Simulation summary

trigonal SrCaAu2In2 intermetallic (#164) by r2SCAN meta-GGA => average volume per atom 25.8 Å³/atom
rhombohedral platinum nickel silicide (Pt2NiSi3) (#160) by r2SCAN meta-GGA => average volume per atom 15.4 Å³/atom
rhombohedral magnesium tin bromide (MgSnBr6) (#148) by SevenNet-0 (machine-learned potential) => average volume per atom 30.8 Å³/atom
Sr3Sc2HfO9 (P-3m1) by DFT (PBEsol) => average volume per atom 13.7 Å³/atom
In2Ti2O7 (C2/m), -2% biaxial strain in the (001) plane by vdW-DF => average volume per atom 14.4 Å³/atom
cubic Xe (#229) by HSE06+D3 => average volume per atom 72.8 Å³/atom
orthorhombic Pd4Ag5 intermetallic (#71), under biaxial strain of -1.5% in the (100) plane by PET-MAD-S 1.6 (machine-learned potential) => average volume per atom 16.0 Å³/atom
trigonal Mg2SiS4 (#164), +2% [11-20] uniaxial strain by DFT (PBEsol) => average volume per atom 19.8 Å³/atom
2H-TaS2, +2.4% [1-100] uniaxial strain by r2SCAN+rVV10 => average volume per atom 19.6 Å³/atom; vs lab value: unstrained TaS2 (P63/mmc): volume 19.18 Å³/atom (diffraction)
rhombohedral AgYSeTe (#166) by DFT (PBEsol) => average volume per atom 26.1 Å³/atom
GaCuSO (R3m) by MACE-MPA-0 (machine-learned potential) => average volume per atom 15.3 Å³/atom
CoAu2In2 (P3m1) by OFR2 => average volume per atom 18.7 Å³/atom
triclinic C4H4O2 (#2) by r2SCAN+D3(BJ) => average volume per atom 9.8 Å³/atom; vs lab value: volume 10.39 Å³/atom (118 K, diffraction)
tetragonal Zr4MoGa intermetallic (#124) by OFR2 => average volume per atom 20.3 Å³/atom
tetragonal PtFe2CoNi intermetallic (#99) by DFT (PBEsol) => average volume per atom 11.8 Å³/atom
CrPt2 (Immm) by SevenNet-0 (machine-learned potential) (remark: not the ground state; doubtful: it relaxed to a cell whose proportions differ from the given one's by over 8%) => average volume per atom 14.4 Å³/atom